r²SCAN+rVV10 run on monoclinic CoPtGa₂Te₆ (#10) finished: volume = 26.2 Å^3/atom
r²SCAN run on rhombohedral Ta₅C₃ (#166) finished: volume = 13.1 Å^3/atom
r²SCAN run on orthorhombic W₄MnSi₂ (#71) finished: volume = 15.1 Å^3/atom
r²SCAN run on SrGePN3 (R-3m) finished: volume = 15.4 Å^3/atom
r²SCAN+rVV10 run on Zn3TeSe2O4 (P21/c) finished: volume = 16.3 Å^3/atom
r²SCAN run on tetragonal WFe₃Pd₄ (#139) finished: volume = 14.0 Å^3/atom
r²SCAN run on orthorhombic BiGaO₂(CO₃) (#62) finished: volume = 11.7 Å^3/atom
r²SCAN run on orthorhombic BaCaSn (#62) finished: volume = 38.1 Å^3/atom
r²SCAN run on orthorhombic BaCaPd₂O₅ (#39) finished: volume = 13.5 Å^3/atom
r²SCAN run on Y2Cu2S3 (R-3m) finished: volume = 18.0 Å^3/atom
r²SCAN run on monoclinic NiTa₂N₄ (#13), without spin polarization finished: volume = 11.7 Å^3/atom
r²SCAN+D4 run on ZnSbSe (R3m) finished: volume = 26.1 Å^3/atom
r²SCAN run on monoclinic P₂O₅ (#5) finished: volume = 12.4 Å^3/atom; vs experiment: P2O5 (Pnma): volume 11.69 Å³/atom (diffraction)
r²SCAN+rVV10 run on triclinic RhVS₄ (#1) finished: volume = 16.6 Å^3/atom
r²SCAN+rVV10 run on SrHf2CoP4 (R3m) finished: volume = 19.1 Å^3/atom
r²SCAN run on ZnAl2S4 (P21) finished: volume = 24.9 Å^3/atom; vs experiment: ZnAl2S4 (Fd-3m): volume 17.88 Å³/atom (diffraction)